{"compound": "orthorhombic Ba₂SiO₄", "space_group": "Pnma", "method": "r2SCAN0", "remark": "without LO-TO splitting", "highest-frequency Γ mode without LO–TO splitting [cm-1]": 964, "experiment": "highest zone-centre phonon 910 cm⁻¹ (powder, Raman)"}
{"compound": "Bi3 O11 Rh3", "space_group": "Pn-3", "system": "gap: HSE06", "method": "Meep, on r2SCAN", "mask-induced best-focus difference between two pitches [nm]": 5.6, "dense L/S contrast of the mask [%]": 97.3}
{"compound": "β-SeO₂", "method": "r2SCAN+rVV10", "shear modulus G [GPa]": 18, "Young's modulus [GPa]": 45}
{"compound": "B12 Cr2 Mo1 Nd3", "space_group": "C2/m", "method": "r2SCAN meta-GGA", "remark": "4f moments left out", "magnetic moment [Bohr magnetons per atom]": 0.00}
{"compound": "Ba3 O10 Zn7", "space_group": "Cmc2₁", "method": "r2SCAN meta-GGA", "incompressibility [GPa]": 90}
{"compound": "I2 Sb2 Sn1 Zn2", "space_group": "P-4m2", "method": "r2SCAN+rVV10", "formation energy [eV/atom]": -0.31}
{"compound": "Ga1 Li1 O2", "space_group": "P4₁2₁2", "method": "r2SCAN meta-GGA", "formation energy [eV/atom]": -2.20}
{"compound": "Al2 C1", "space_group": "R-3m", "method": "r2SCAN meta-GGA", "density ρ [g/cc]": 2.76, "energy above the lowest-energy combination of other phases [meV per atom]": 143, "energy of cohesion [eV/atom]": 4.96, "density of states at the Fermi level [per eV per atom]": 0.16}
{"compound": "Ca1 Cs2 O6 P2(11-20) slab", "space_group": "R-3m", "method": "r2SCAN+rVV10", "surface formation energy [J m⁻²]": 0.82}
{"compound": "Al6 Co5 Fe5 Si4", "space_group": "I-4", "method": "r2SCAN meta-GGA", "volume [Å^3/atom]": 10.7}
{"compound": "O8 Pt3 Sn1", "space_group": "Pm", "method": "r2SCAN meta-GGA", "formation energy [eV/atom]": -0.88}
{"compound": "Cd2 Sc1(22-43) slab", "space_group": "P6₂22", "method": "r2SCAN meta-GGA", "work function φ [eV]": 3.85}
{"compound": "Cu1 O6 V2", "space_group": "Pbcn", "method": "GGA-PBEsol", "remark": "the magnetic order is undecided", "magnetic moment [Bohr magnetons per atom]": 0.11}
{"compound": "Au16 Ca9 La6 Li10 Mg4 Te15", "space_group": "P4/mmm", "method": "r2SCAN meta-GGA", "magnetic moment [Bohr magnetons per atom]": 0.00}
{"compound": "Be4 Se5 Zn1", "space_group": "Imm2", "system": "temperature: 300, grain: 20", "method": "Boltzmann equation in PET-MAD, on a structure that the potential relaxed and DFT didn't", "κC/(κP + κC) at room temperature (phonon BTE, ML potential) [%]": 0.52, "proportion of heat-carrying phonon scattering due to 4-phonon interactions at room temperature (Peierls-Boltzmann equation, machine-learning force field) [%]": 5.7, "Λ50 at room temperature (phonon BTE, MLIP) [nm]": 161.9, "BTE-calculated a-axis lattice thermal conductivity κL at room temperature using a machine learning potential (MLP) [W/m-K]": 37.50, "lattice thermal conductivity κb at room temperature from BTE calculations with an ML potential [W/m-K]": 22.03, "lattice thermal conductivity along [001] at room temperature obtained by solving the BTE with MLIP force constants [W/m-K]": 28.12}
{"compound": "monoclinic SiAs", "space_group": "C2/m", "method": "r2SCAN+rVV10", "density ρ [g/cc]": 3.74, "energy above the lowest-energy combination of other phases [meV per atom]": -35, "energy of cohesion [eV/atom]": 4.05, "experiment": "density 3.76 g/cm³"}
{"compound": "Al1 B5 Zr3", "space_group": "R32", "method": "r2SCAN meta-GGA", "volume [Å^3/atom]": 11.6}
{"compound": "As4 Ga3 Ge1 La2 Na1 O2", "space_group": "P3m1", "system": "temperature: 300", "method": "r2SCAN meta-GGA", "remark": "without scattering by electrons", "max. principal κL (300 K, BTE, r2SCAN) [W/m-K]": 7.37, "Tr(κL)/3 of the isotopically pure material at room temperature (BTE, r2SCAN functional) [W/m-K]": 5.21, "lattice thermal conductivity κa at room temperature from r2SCAN BTE calculations [W/m-K]": 7.37, "κph(300 K) parallel to b from the Peierls–Boltzmann equation at the r²SCAN level [W/m-K]": 7.37, "c-axis phonon thermal conductivity κph at room temperature (Boltzmann transport equation, r²SCAN meta-GGA) [W/m-K]": 0.76}
{"compound": "Ag3AuIn2Ga2Te8", "space_group": "P-4", "method": "r2SCAN's bands fitted to HSE06's (with spin-orbit coupling)", "band gap used in the calculation (HSE06 with spin-orbit coupling) [eV]": 0.68}
{"compound": "γ′-GaSe", "system": "temperature: 900, bands: hse06, carriers: holes, doping: 19", "method": "phonons at Γ and the response to a field (r2SCAN+rVV10)", "static relative permittivity supplied to AMSET": 9.0, "effective phonon energy for polar optical scattering [meV]": 31}
{"compound": "TaW3O9F3", "space_group": "R32", "method": "r2SCAN meta-GGA", "minimum principal-axis plasma energy ħω_p,min [eV]": 3.38, "plasma frequency anisotropy ωp,mid/ωp,max along the principal axes": 0.90, "solar absorptivity of a planar surface [%]": 64, "T_vis (daylight, 200 nm thick film) [%]": 4, "−ε′/ε″ (555 nm)": 0.00, "optical reflectivity at a wavelength of 555 nm [%]": 12}
{"compound": "Bi2 Te3 Y3", "space_group": "P4/nmm", "method": "r2SCAN+rVV10", "computed band gap Eg [eV]": 0.00}
{"compound": "Al1 S1 Si1", "space_group": "R-3m", "method": "r2SCAN+D4", "magnetic moment [Bohr magnetons per atom]": 0.00}
{"compound": "Nb3 O6 Sc1", "space_group": "R32", "method": "HSE06 hybrid DFT", "magnetic moment [Bohr magnetons per atom]": 0.00}